[DFT-PBEsol] alpha-tellurium dioxide: cell volume per atom = 14.6 Å³ per atom; vs expt.: volume 14.66 Å³/atom (diffraction)
[hybrid DFT (HSE06)] Na2NiVF7 (Imma, orthorhombic) (remark: not the ground state): cell parameter a = 7.259 Å, b lattice parameter = 10.34 Å, length of lattice vector c = 7.468 Å